Compound  Symmetry  System  Method  Remark  Result  measured
rock-salt TiN  Fm-3m  -0.75% uniaxial strain along [111]  MEAM (force field)  -  volume per atom 9.5 Å3/atom  unstrained TiN (Fm-3m): volume = 9.51 Å³/atom (diffraction)
rhombohedral PbSnSi6  R3m, rhombohedral  -  DFT-LDA  without LO-TO splitting  highest Γ-point phonon frequency 450 cm⁻¹  -
TiS2  -  2D form  LDA+SOC  -  DOS near E_F (about ±0.2 eV) 0.139 states/eV per atom  -
post-perovskite MgNaF3  -  initial space group Cmc21  PET-MAD-S 1.6 (machine-learned potential)  -  K_0 73 GPa  bulk modulus = 54 GPa (powder, high-pressure XRD equation of state extrapolated to zero pressure)
trigonal MoHfN  P3m1, trigonal  -  SevenNet-l3i5 (machine-learned potential)  -  volume per atom 13.5 Å3/atom  -
antifluorite K2Se  Fm-3m, cubic  -  DFT (PBE)  -  mean electronic dielectric constant ε_∞ 3.304  -
MnPd2Sb  Pm-3m  -  DFT (PBE)  -  DOS near E_F (about ±0.4 eV) 0.419 states/eV per atom; spin polarisation near the Fermi level -9.65 %; shear modulus (VRH average) 23.64 GPa; E_Hill 66.53 GPa; maximum phonon frequency at Γ (simulation cell) 216.4 cm⁻¹; maximum site-projected spin moment 3.990 Bohr magnetons  MnPd2Sb (Fm-3m): ordered moment = 4.4 μB (for Mn, magnetic and neutron diffraction study)
trigonal HgCdSSe  P3m1, trigonal  uniaxially strained by -0.8% along [0001]  MACE-MPA-0 (machine-learned potential)  -  elastic strain energy 0.344 meV per atom; stress along the uniaxial loading direction (positive for tension) -0.477 GPa  -
monoclinic Sn3SeTe2  C2/m, monoclinic  -  PET-MAD-S 1.6 (machine-learned potential)  -  volume per atom 30.8 Å3/atom  -
orthorhombic BiCuBr4  Cmmm, orthorhombic  -  DFT (r2SCAN)  without LO-TO splitting  highest Γ-point phonon frequency 178 cm⁻¹  -
hexagonal RuMnAs  P-62m, hexagonal  biaxially strained by +3% in the (0001) plane, cell otherwise fixed  DFT (PBEsol)  -  nearest-neighbor distance averaged over all atoms 2.542 Å; shortest Ru–neighbor distance in the first coordination shell 2.472 Å; longest Ru–neighbour distance in the first coordination sphere 2.503 Å  -
tetragonal Ru2SrAs2  I4/mmm, tetragonal  uniaxially strained by -3% along [100]  DFT (r2SCAN)  -  volume per atom 19.8 Å3/atom  -
B20 CoGe  -  at 8 gigapascals  PET-MAD-S 1.6 (machine-learned potential)  -  wavenumber of the lowest-lying optical phonon at the Brillouin zone centre (negative if imaginary) 151.7 cm⁻¹  -
MnFe  P4/mmm  +1.6% uniaxial strain along [001]  DFT (PBEsol)  doubtful; without LO-TO splitting  highest Γ-point phonon frequency 171 cm⁻¹  -
monoclinic ZnMg5S5Se  P2, monoclinic  -  DFT-LDA  -  hole conductivity effective mass (directional harmonic mean) 0.524 m_e  -
orthorhombic NiPdGeSi  Pmn2_1, orthorhombic  (001)-plane biaxial strain: +4.5%  PET-OMAD-S (machine-learned potential)  -  elastic strain energy 31.62 meV per atom; average in-plane stress (tensile positive) 7.530 GPa  -